Simulation summary

Li2WO4 (I-42d) by r²SCAN -> volume 12.5 Å³/atom; vs experimental value: Li2WO4 (C2/c): volume = 10.36 Å³/atom (diffraction)
CsCl-type TlBr by HSE -> calculated least direct gap 2.46 eV; vs experimental value: smallest direct gap = 3.05 eV (optical)
BeSnI$_{4}$ (Cm, No. 8) by HSE06+D3 -> calculated least direct gap 2.68 eV, density 4.87 g/cm³, energy above competing phases 56 meV/atom
rhombohedral GeTe by r2SCAN+rVV10 -> volume 27.2 Å³/atom; vs experimental value: GeTe (Fm-3m): volume = 27.16 Å³/atom (diffraction)
TlGaTe$_{2}$ (I4/mcm, No. 140) by r2SCAN+rVV10 -> density 7.18 g/cm³, cohesive energy 3.04 eV/atom
CsLaSe$_{2}$ (R$\bar{3}$m, No. 166) by HSE -> calculated least direct gap 3.24 eV
CrVO$_{5}$ (Pmn2$_{1}$, No. 31) by r2SCAN+U -> calculated least direct gap 1.76 eV
BaAlGe (P$\bar{6}$m2, No. 187) by r²SCAN -> density 4.61 g/cm³, energy above competing phases -22 meV/atom, cohesive energy 3.74 eV/atom, states at Fermi level 0.46 per eV per atom
Zr$_{2}$Co$_{2}$PbBi (P$\bar{4}$m2, No. 115) by r²SCAN -> volume 19.9 Å³/atom
KSbO3 (R-3) by DD-RSH-CAM -> calculated band gap by DD-RSH-CAM 6.50 eV
zabuyelite (Li$_{2}$CO$_{3}$) by r²SCAN -> mean surface energy of the equilibrium shape 0.41 J/m², share of the equilibrium shape on its main form of face 45 %, flatness of the equilibrium shape 1.98, elongation of the equilibrium shape 1.26, sphericity of the equilibrium shape 0.78, formation energy of a 5 nm particle -1.986 eV per atom
Sr$_{2}$PdO$_{3}$ (Immm, No. 71) by r2SCAN+rVV10 -> formation energy -2.34 eV/atom